According to vdW-DF-cx, ZnSiO3 (Amm2) (on the lattice of ZnGeO3) has a theoretical smallest valence-to-conduction band gap at the same k-point of 2.788 eV. At the TASK level, BSi2As (I-42d) shows an average electron effective mass of 0.28 m_e. At the DFT-PBEsol level, VFeRhPt (Pmmm) (-0.5% [001] uniaxial strain) (remark: doubtful) shows a total magnetic moment per atom of 0.4 μB per atom. According to HISS+SOC, ZrVSi (P4/nmm) has a cell volume per atom of 16 Å^3/atom. As measured, it has a volume of 16.41 Å³/atom (diffraction). At the r²SCAN+D3(BJ) level, CdGaSn2 (P4/mmm) shows a formation energy from the elements of 0.2 eV per atom. At the r²SCAN+D4 level, Ga3AlNSb3 (Pm) shows a formation energy from the elements of -0.1 eV per atom. At the ωB97X level, SrSc2TiO6 (P-3m1) (on the lattice of SrSc2HfO6) shows a theoretical VBM–CBM gap of 8.0 eV. At the r²SCAN+D3(BJ)-ATM+SOC level, LaPdCuZn (R3m) (-1.2% isotropic strain within the (11-20) plane) shows a near-Fermi-level density of states (DOS, window half-width ≈ 0.2 eV) of 0.557 states/eV per atom, a Fermi-surface average of v_F of 5.171 10⁵ m/s, a strain energy E_s of 2.155 meV atom⁻¹ and an average in-plane stress (tensile positive) of -1.554 GPa. According to AM05, In5Al3As8 (R3m) has a theoretical VBM–CBM gap of 0.2 eV. At the SevenNet-0 (machine-learned potential) level, ZrGe2 (P6_222) shows a minimum optical phonon frequency ω_min at the Γ point (imaginary modes negative) of 76.26 cm⁻¹. At the PET-OMat-S (machine-learned potential) level, Ba6SnPb2Ge3 (C2) shows a cell volume per atom of 38 Å^3/atom. At the DFT-PBEsol level, Ca2PdSn3 (Cm) shows a formation energy from the elements of -0.7 eV per atom.